Simulation summary

tungstenite (WS2) (space group P63/mmc) / r²SCAN+D4 / volume per atom: 18.2 Å³/atom [lab value: volume 17.68 Å³/atom (diffraction)]
Ac1 Rb1 S2 (space group R-3m) / HSE06 / theoretical smallest direct band-gap energy E_g,dir: 3.90 eV
Ba2 Mn1 O6 Pb1 (space group Fm-3m) / r²SCAN+U (remark: the magnetic order is undecided) / largest site-resolved magnetic moment: 2.68 μ_B / J_s: 0.00 T / E(lowest non-FM order) − E(FM): 0.0 meV per magnetic atom
Cu1 La1 Te2 (space group P21/c) / r2SCAN / formation energy from the elements: -1.19 eV atom⁻¹
Zn-doped GaSb (10^20.15 cm⁻³) grown at 700 °C with an anion share of 0.75 / HSE (33% exact exchange) with PBEsol spin-orbit shift / acceptor ionization energy: 0.0106 eV
polycrystalline Cu containing 0.05% Nb (grain size 200 nm, Σ5(100) twist boundaries) / PBE / E_a of the host metal in the covered GB: 1.18 eV / seg. energy: -0.712 eV
Tm5Pd2Tl (space group I4/mcm) / r2SCAN / formation energy from the elements: -0.65 eV atom⁻¹
O3 Sb1 Tl1 (space group P-31c) / vdW-DF3-opt2 / formation energy from the elements: -1.34 eV atom⁻¹
Al1 B4 Nb1 (space group P6/mmm) / r2SCAN / volume per atom: 8.8 Å³/atom
Cu1 Ni4 Y1 (space group P63/mmc) / r2SCAN / crystal density: 7.98 g cm⁻³ / energy above the convex hull of competing phases: 2 meV per atom / atomization energy per atom: 4.71 eV atom⁻¹ / density of states at the Fermi energy: 0.72 per eV per atom
MgZnSe2 on Ga3InAs4 at +0% strain, anion first / HSE06 with PBE spin-orbit shift and PBE potential alignment (remark: positive if it keeps its carrier in the second material) / valence band offset: 1.05 eV / ΔE_c: 0.903 eV
rock salt CaS (space group Fm-3m) / HSE06 / net magnetic moment μ: 0.00 Bohr magnetons per atom
La1 Mg1 Si1 (0001) surface (space group P63/mmc) / r2SCAN / surface energy γ: 0.86 J/m²
silicon (dopant: aluminum, concentration: 10^19.83 atoms/cm³, growth temperature: 900 °C) / VASP (PBEsol) / log₁₀ of the valence-band hole concentration in cm⁻³: 19.83 / acceptor ionization energy: 0.0310 eV / solid solubility as log10(atoms/cm³): 18.96 / supersaturation expressed as a chemical potential difference: 0.231 eV
Ba2 Cu3 Nd1 O6 (space group P4/mmm) / r2SCAN / volume per atom: 15.0 Å³/atom
Ca2(PO4)I (space group P21/c) / r2SCAN / crystal density: 3.51 g cm⁻³ / energy above the convex hull of competing phases: -5 meV per atom / atomization energy per atom: 5.42 eV atom⁻¹
Cr1 Fe1 P2 (space group Pmc21) / r2SCAN / theoretical E_g: 0.00 eV
Hf1 P1 S1 (space group P4/nmm) / r2SCAN / formation energy from the elements: -1.29 eV atom⁻¹
perovskite SrHfS3 (space group Pnma) / r²SCAN+rVV10 / net magnetic moment μ: 0.00 Bohr magnetons per atom
As2 Pd6 Si1 (space group P-62m) / r2SCAN / net magnetic moment μ: 0.00 Bohr magnetons per atom
Ge1 N1 V3 (130) surface (space group Cmcm) / learned potential, on a structure that it relaxed and DFT didn't / nitrogen adatom adsorption energy E_ad predicted by an ML potential on its own relaxed structure: -0.83 eV
Ca3Al2Si3O12 (space group Ia-3d), gap: HSE06, wavelength: 589, thickness: 500 / an independent-particle absorption spectrum (r²SCAN+rVV10, shifted to HSE06's gap) / theoretical optical absorption edge minus bandgap: 0.53 eV / index of refraction n for 589 nm light: 1.72 / birefringence Δn at 589 nm: 0.000 [lab value: refractive index 1.742 (grossular, single crystal, at 589 nm, nearly pure natural transparent green gem crystals)]
threefold vacancy beside Ti in polar HfO2 at Δμ(O) = −4 eV / VASP (HSE06 single points, Freysoldt) / trap depth of the first electron: 2.88 eV / optical trap depth of the first electron: 3.84 eV / effective correlation energy U: 0.706 eV / binding energy E_b: 0.463 eV
MgSnCl6 (space group R-3), (11-26) surface / r²SCAN+rVV10 / surface energy γ: 0.34 J/m²